## Ti (P6/mmm), at 12 GPa
DFT (LDA) results
remark: without LO-TO splitting
top optical phonon: 242 cm⁻¹

## GaBaGeH (P3m1)
MS2 results
computed smallest direct gap: 0.329 eV

## CuAu-ordered Ga$_2$PAs
PET-OMAD-S (machine-learned potential) results
bulk modulus: 71 GPa

## 3C-GaP, at 2 GPa
DFT-r2SCAN results
computed smallest direct gap: 2.473 eV
experiment: GaP (F-43m) at ambient pressure: smallest direct gap = 2.77 eV (E0 transition)

## B$_2$AsSb (R3m), uniaxial strain ε = +3% along [0001]
DFT (LDA) results
volume: 16 Å³ per atom

## NbRe2 (P-3m1)
PET-OMAD-S (machine-learned potential) results
bulk modulus: 291 GPa

## wulfenite (MoPbO$_4$) (I4$_1$/a)
DFT-PBEsol results
volume: 15 Å³ per atom
experiment: volume = 14.88 Å³/atom (diffraction)

## face-centered cubic Ir
DFT-r2SCAN results
volume: 14 Å³ per atom
experiment: volume = 14.15 Å³/atom (diffraction)

## AlCuAgTa (P4mm)
DFT (LDA) results
density of states within about 0.2 eV of the Fermi level: 0.295 states/eV per atom
mean Fermi velocity: 6.449 10⁵ m/s

## Pt$_3$Zr (P6$_3$/mmc)
PW91 results
volume: 17 Å³ per atom
experiment: Pt3Zr (Pm-3m): volume = 15.88 Å³/atom (diffraction)

## AlBNP (P3m1)
DFT-PBEsol results
mean electron mass: 0.42 electron masses

## epsilon-HfH$_2$, +1.6% equibiaxial strain in (001), other strain components zero
PET-MAD-S 1.6 (machine-learned potential) results
remark: doubtful: it relaxed to a cell whose proportions differ from the given one's by over 8%
energy relative to the unstrained cell: 3.701 meV/atom
mean in-plane stress, positive in tension: 4.200 GPa

## C15 Al$_2$Lu
DFT-r2SCAN results
density of states within about 0.2 eV of the Fermi level: 0.533 states/eV per atom

## InPd (Pm-3m)
DFT-r2SCAN results
electron-phonon coupling constant λ: 0.492
electrons' mean free path at 300 K: 9.461 nm

## rhombohedral TiBaO$_3$, +0.5% (0001) biaxial strain
GW (G0W0@LDA) results
computed smallest direct gap: 4.378 eV
experiment: unstrained TiBaO3 (P4mm): smallest direct gap = 3.05 eV (298 K, optical absorption)

## Al$_2$Ca$_3$Si$_2$ (Immm)
DFT-r2SCAN results
energy of formation: -0.5 eV per atom